Computed values

formula & symmetry & system & theory & remark & result & expt. \\
\hline
Cu$_5$Zn$_2$Ge & Pm, No. 6 & - & linear response in r²SCAN & - & λ$_{ep}$ (r2SCAN) 0.30 & - \\
Mg$_2$Ga$_5$ & I4/mmm, No. 139 & - & linear response in r²SCAN & - & λ$_{ep}$ (r2SCAN) 0.36 & - \\
ScTi2N2 & C2/m & spin-orbit: if heavy & DFT-r2SCAN & - & line resistivity at 8 nm linewidth and 300 K (square cross-section, r2SCAN with any spin-orbit coupling correction) 62.9 μΩ·cm & - \\
ZrZn$_2$Ge$_2$ & Cmcm, No. 63 & - & r²SCAN, from the optical spectrum & - & intraband plasma frequency 3.73 eV & - \\
La$_2$Si$_3$O$_9$ & P-1, No. 2 & element: O, site: O2 & the Bethe-Salpeter equation for an X-ray absorption spectrum (on r²SCAN's bands) & at one of O's 9 sites & σ$_{abs}$ at the first O K-edge XAS peak (BSE) 1.48 Mb & - \\
Y$_2$ScS$_3$ & P-3m1, No. 164 & - & DFT-r2SCAN & - & reflectance difference between polarizations at 633 nm 2 points & - \\
MgB$_9$N & R-3m, No. 166 & - & DFT-HSE06 & - & volume per atom 7.8 Å3/atom & volume 7.96 Å³/atom (293 K, diffraction) \\
ScZrBi & I4/mmm, No. 139 & - & DFT-r2SCAN & - & ΔH$_f$ -0.57 eV/atom & - \\
BaFe$_2$O$_4$ & Cmc2$_1$, No. 36 & - & r²SCAN+U with independent particles and r²SCAN+U's gap, at 589 nm & - & refractive-index anisotropy Δn at 589 nm (when below the direct energy gap) 0.018; sub-direct-gap refractive index n(589 nm) 2.16 & - \\
ZrTa2N & P4/nmm & - & G0W0@r²SCAN & - & excited-electron lifetime at 2 eV from one-shot GW 6.6 fs; G₀W₀ IMFP for 2 eV electrons 3.6 nm; G₀W₀ IMFP for 5 eV electrons 0.7 nm; G0W0 quasiparticle lifetime of holes 2 eV below the Fermi level 3.6 fs; G0W0 hole inelastic mean free path at 2 eV 1.09 nm & - \\
PbCu$_2$O$_2$ & C2/c, No. 15 & temperature: 900, bands: hse06, carriers: holes, doping: 19 & phonons at Γ and the response to a field (r²SCAN) & - & low-frequency dielectric constant used as input to AMSET 16.6; effective polar-mode energy E$_{po}$ 22 meV & - \\
ordered Mg$_2$Ge$_{0.5}$Si$_{0.5}$ & R-3m, No. 166 & - & DFT-HSE06 & - & volume per atom 21.4 Å3/atom & - \\
CaRhIn$_4$ & Pmma, No. 51 & - & phonons alone in r²SCAN, at 300 K & - & r2SCAN electron mean free path at 300 K, including any spin-orbit correction 17.4 nm; r2SCAN electron-phonon resistivity at 300 K, SOC-corrected where applicable 18.21 μΩ·cm & - \\
LiMnVF6 & P321 & - & r²SCAN+U & - & bulk modulus B$_0$ 84 GPa & - \\
W$_2$Ir$_2$PtB$_5$ & Imm2, No. 44 & - & DFT-r2SCAN & - & G 163 GPa; elastic modulus 416 GPa & - \\
ZnGa$_4$As$_4$S & R3m, No. 160 & - & DFT-r2SCAN & - & volume per atom 22.2 Å3/atom & - \\